Simulation summary

With r2SCAN+D4, we obtain for LiBC2O6 in C2 a volume of 9 Å³ per atom.

With r2SCAN+D4, we obtain for (PI3)(P4O9) in R3m a volume of 22 Å³ per atom.

Calculations on Mn2O5As in C2/c with r2SCAN+U yield a volume of 12 Å³ per atom.

With r2SCAN+rVV10, we obtain for MgCdI4 in Cm a volume of 43 Å³ per atom.

With r2SCAN, we obtain for Cs2HfSeS2 in Cmcm a volume of 35 Å³ per atom.

Calculations on CdAgCsP4 in I-4m2 with HSEsol yield a volume of 23 Å³ per atom.

Calculations on CrScF6 in P2_1/c with r2SCAN+U yield a volume of 14 Å³ per atom.

With r2SCAN, we obtain for Ga3CaN3 in R3m a volume of 13 Å³ per atom.

Experimentally, CrNaSe2 (R-3m) has a volume of 20.50 Å³/atom (300 K, diffraction). With r2SCAN+rVV10, we obtain for CrNaSe2 in R-3m a volume of 20 Å³ per atom.

With HSE06, we obtain for magnesium nitride (Mg3N2) in P4_2/nmc a volume of 13 Å³ per atom.

With rev-vdW-DF2, we obtain for Pb2TeI2 in R-3m a volume of 39 Å³ per atom.

With r2SCAN, we obtain for MnNi4Li3O8 in R-3m a volume of 8 Å³ per atom.

Experiment gives Lu2Te5O13 (P-1) a volume of 14.93 Å³/atom (diffraction). Calculations on Lu2Te5O13 in P-1 with r2SCAN+D4 yield a volume of 15 Å³ per atom.

Calculations on CsInBiSb in C2/m with r2SCAN+rVV10 yield a volume of 41 Å³ per atom.

Calculations on ScCuSrSe3 in Cmcm with HSEsol yield a volume of 22 Å³ per atom.

With r2SCAN+U, we obtain for MgFeMo2O8 in C2/m a volume of 14 Å³ per atom.

With r2SCAN+U, we obtain for Mn4O3F2 in Pmma a volume of 13 Å³ per atom.

Calculations on AlCoO3 in R32 (non-spin-polarized) with r2SCAN+U yield a volume of 8 Å³ per atom.

With r2SCAN, we obtain for La11Hg3N5 in Amm2 a volume of 25 Å³ per atom.

With r2SCAN+rVV10, we obtain for TiClF3 in I4/m a volume of 17 Å³ per atom.

With PBE+U, we obtain for Rb2MnO3 in C2/c a volume of 18 Å³ per atom.

Calculations on half-Heusler lanthanum platinum bismuthide with PBE yield a volume of 28 Å³ per atom.

With r2SCAN, we obtain for GaMn6LuGe5 in P-6m2 a volume of 15 Å³ per atom.

Calculations on Ni2Cs3O5 in C2/m with r2SCAN+U yield a volume of 20 Å³ per atom.